Calculated properties

L10 MnPd (space group No. 123), +5.4% shear strain between [100] and [001]; DFT-PBEsol (remark: doubtful: the run may have ended in a false, metastable or unconverged electronic or spin state); D(E) averaged from about 0.4 eV below to about 0.4 eV above E_F 0.484 states/eV per atom
CaZrO3 (space group No. 99); DFT-PBE (remark: doubtful); unit-cell parameter c 4.442 Å
ordered NiGe0.5Si0.5 (space group No. 26), +1% uniaxial strain along [001]; DFT-PBE; longest Si–neighbour distance in the first coordination sphere 2.786 Å; average lateral strain -0.306 %
GeSb2STe3, sheet, -1.5% uniaxial strain in its plane, at right angles to a shortest lattice vector; DFT-r2SCAN; E_strain 1.040 meV atom⁻¹; uniaxial stress as force per unit width (positive for tension) -1.111 N/m
cubic perovskite SrTaO3; MACE-MPA-0 (machine-learned potential); bulk modulus B 183 GPa
InScAl2O6 (space group No. 14), +1% biaxial strain in the (001) plane, other dimensions held; DFT-PBE; lowest zone-center optical phonon frequency (negative if imaginary) -55.77 cm^-1
Ga3N2P (space group No. 186); DFT-r2SCAN; D(E) averaged from about 0.4 eV below to about 0.4 eV above E_F 0.050 states/eV per atom
ScAl3C3 (space group No. 194), -1% uniaxial strain along [0001]; DFT-PBEsol; average lateral strain 0.152 %
CdZn2Te3 (space group No. 119); PET-MAD-S 1.6 (machine-learned potential); volume 30.6 Å³/atom
NaBiHf2O6 (space group No. 123); SevenNet-0+D3(BJ) (machine-learned potential); shear modulus (VRH average) 71.32 GPa; VRH-averaged elastic modulus E 187.5 GPa; C11 308.2 GPa; C12 75.26 GPa; C13 104.8 GPa; C33 335.5 GPa
double perovskite Ba2CaWO6 (space group No. 225), +1.6% biaxial strain in the (001) plane, other dimensions held; DFT-PBEsol (remark: doubtful); CBM effective mass 0.82 m_0
InGaNSb (space group No. 160), +2.4% biaxial strain in the (0001) plane; DFT-PBEsol; cell parameter a 3.971 Å; unit-cell parameter c 19.46 Å; volumetric mass density 6.004 g/cm³; nearest-neighbor distance averaged over all atoms 2.197 Å; shortest bond length from Sb to its first coordination sphere 2.581 Å; longest Sb–neighbour distance in the first coordination sphere 2.850 Å
ordered In0.5Ga0.5Se, ultrathin sheet; HSE06@PBE; calculated E_gap 2.45 eV
ZrSSe, sheet; DFT (LDA); mean in-plane stiffness (2D Young's modulus) 72.94 N/m
B1 NaF, +2% uniaxial strain along [110], other dimensions held; PBE0@PBE; calculated E_gap 8.89 eV; vs lab value: unstrained NaF (Fm-3m): band gap 11.5 eV
Ti2VTa2C5 (space group No. 166); PET-OMAD-S (machine-learned potential); lowest zone-center optical phonon frequency (negative if imaginary) 93.08 cm^-1